Q: What does HSE12 give for rhombohedral CaBi2SnO6 in R3, No. 146 (uniaxial strain ∥ [11-20]: +0.5%)?
A: The calculated smallest direct gap is 4.801 eV, the energy relative to the unstrained cell is 0.107 meV/atom and the uniaxial stress, positive in tension is 0.345 GPa.

Q: What does DFT-HSE06 give for triclinic GaPO2Se2 in P1, No. 1?
A: The calculated smallest direct gap is 3.850 eV.

Task: estimate the PBEsol0 result for triclinic AlPS3Se in P1, No. 1.
Answer: calculated smallest direct gap 3.906 eV

Q: What does RS-DDH give for tetragonal CdAt2 in P4_2/nmc, No. 137?
A: The calculated smallest direct gap is 2.557 eV.

Task: estimate the DFT-HSE06 result for cubic Ca6SnS8 in Fm-3m, No. 225.
Answer: calculated smallest direct gap 2.168 eV

Task: estimate the DD-r2SCANH result for rhombohedral Li2TlBiBr6 in R-3, No. 148.
Answer: calculated smallest direct gap 4.737 eV

Q: What does r2SCAN+rVV10 give for tetragonal Al3AsSb2 in I-4m2, No. 119 (uniaxial strain ∥ [001]: +3%)?
A: The calculated smallest direct gap is 1.224 eV.

Q: What does GW (G₀W₀@PBE) give for monoclinic bismuth sulfide bromide in P2_1/m, No. 11 (under biaxial strain of -0.8% in the (100) plane)?
A: The calculated smallest direct gap is 2.720 eV.
When BiSBr (Pnma) is measured, the smallest direct gap is 2.25 eV (nanostructure, optical absorption).

Q: What does B3PW91 give for monoclinic Na2LaBiSe4 in P2/m, No. 10?
A: The calculated smallest direct gap is 2.848 eV.

Task: estimate the DFT-HSE06 result for orthorhombic ordered Si0.5Ge0.5 in Pmma, No. 51 (at p = 2 GPa).
Answer: calculated smallest direct gap 1.160 eV

Q: What does TASK give for Mg2LiInS4 in I-42m?
A: The calculated smallest direct gap is 4.354 eV.

Q: What does DFT-PBEsol give for Li2InGaSe4 in I-4?
A: The calculated smallest direct gap is 1.845 eV.

Q: What does DFT-HSE06 give for ZnHgS2 in Pmn21 (+0.75% biaxial strain in the (001) plane)?
A: The calculated smallest direct gap is 1.510 eV.

Task: estimate the r2SCAN+rVV10 result for trigonal MgBeZnSe3 in P3m1, No. 156.
Answer: calculated smallest direct gap 2.746 eV

Task: estimate the M08-HX result for Be2Al2Si2P5N in P1 (-3.6% uniaxial strain along [100], other dimensions held).
Answer: calculated smallest direct gap 4.002 eV

Q: What does AM05 give for BaSrSi4 in F-43m (on the lattice of BaSrAl4) (remark: doubtful: the gap is so narrow that the bands may be crossed or inverted)?
A: The calculated smallest direct gap is 0.572 eV.

Q: What does r2SCAN+SOC give for rhombohedral GaIn6P2As5 in R3m, No. 160 (remark: doubtful: the gap is so narrow that the bands may be crossed or inverted)?
A: The calculated smallest direct gap is 0.130 eV.

Task: estimate the optB88-vdW result for orthorhombic MgGe2O5 in Cmcm, No. 63.
Answer: calculated smallest direct gap 2.814 eV

Task: estimate the DFT (LDA) result for GaAl3B2As6 in P3m1.
Answer: calculated smallest direct gap 0.256 eV

Q: What does WC give for rhombohedral HfZrRh2As2 in R3m, No. 160?
A: The calculated smallest direct gap is 0.756 eV.

Task: estimate the evGW@r2SCAN result for rhombohedral CaSc2TiO6 in R3, No. 146.
Answer: calculated smallest direct gap 6.896 eV

Q: What does DD-RSH-CAM give for tetragonal ordered Mg0.5Zn0.5Te in P-4m2, No. 115 (under biaxial strain of +1.5% in the (100) plane, other dimensions fixed)?
A: The calculated smallest direct gap is 2.579 eV.

Task: estimate the MS-B86bl result for hexagonal CsNaS in P-6m2, No. 187.
Answer: calculated smallest direct gap 2.504 eV

Q: What does r2SCAN+rVV10 give for rhombohedral FrBiBr6 in R-3, No. 148 (under biaxial strain of +0.75% in the (11-20) plane)?
A: The calculated smallest direct gap is 0.433 eV.